AlBAs2 in No. 187 / PBE+D4 / electronic DOS in a window of about ±0.4 eV centered on the Fermi energy: 0.373 states/eV per atom
AlGaO3 in No. 161, at a pressure of 10 GPa / PBEsol / atomic volume: 8.7 Å³/atom
Cu8O2SeS in No. 216 / PET-OMat-S (machine-learned potential) / atomic volume: 16.9 Å³/atom
In3GaSe4, sheet / PBE (remark: doubtful) / E_vac − E_CBM: 4.53 eV
NbKS3 in No. 160 / HSE06@PBE / theoretical direct band gap: 2.542 eV
molybdenum(IV) telluride, nanosheet / HSE06@PBE / VBM depth below vacuum: 4.93 eV
Ni2GeSi in P21/m / LAK / electronic DOS in a window of about ±0.2 eV centered on the Fermi energy: 0.272 states/eV per atom
1T-vanadium(IV) telluride in No. 164 / LDA / electronic DOS in a window of about ±0.2 eV centered on the Fermi energy: 0.820 states/eV per atom / mean carrier speed at the Fermi energy: 3.082 10⁵ m/s / spin polarisation of the electronic states near the Fermi level: 0.16 % / largest local magnetic moment (spin contribution): 0.247 μ_B
Fe2ScAlO6 in No. 146 / PET-OMat-S (machine-learned potential) / G_Hill: 90.56 GPa / Young's modulus (Voigt–Reuss–Hill average): 234.2 GPa / single-crystal elastic constant C11: 330.0 GPa / single-crystal elastic constant C12: 147.1 GPa / single-crystal elastic constant C13: 116.9 GPa / single-crystal elastic constant C33: 285.1 GPa
Mo2AlAgO8 in No. 13 / r²SCAN / density ρ: 5.538 g/cc / average nearest-neighbor distance: 1.850 angstrom / a: 9.909 angstrom / unit-cell parameter b: 5.677 angstrom / lattice parameter c: 4.848 angstrom / interaxial angle β in the conventional cell: 90.48 deg
ordered Ta0.5Nb0.5VO5 in No. 6 / PBE / CBM effective mass: 1.34 m_e
NaCl-type lanthanum monobismuthide / MACE-MPA-0 (machine-learned potential) / incompressibility: 49 GPa; vs measured: bulk modulus 52 GPa (rock salt (B1), powder, high-pressure synchrotron XRD)
silicon dioxide in No. 180, biaxially strained by -1.2% in the (0001) plane / Tersoff (force field) / atomic volume: 14.2 Å³/atom; vs measured: unstrained SiO2 (P6222): volume 13.23 Å³/atom (diffraction)
V4HCl in No. 2 / PBEsol (remark: doubtful: it includes the strain energy of another functional's geometry) / E_form: -0.02 eV atom⁻¹
Ga2TeSe in R3m / MACE-MPA-0+D3(BJ) (machine-learned potential) / G_Hill: 18.42 GPa / Young's modulus (Voigt–Reuss–Hill average): 46.39 GPa / single-crystal elastic constant C11: 73.03 GPa / single-crystal elastic constant C12: 21.76 GPa / single-crystal elastic constant C13: 15.60 GPa / single-crystal elastic constant C33: 45.89 GPa
Ge5Si in I-4m2 / PBEsol / atomic volume: 22.3 Å³/atom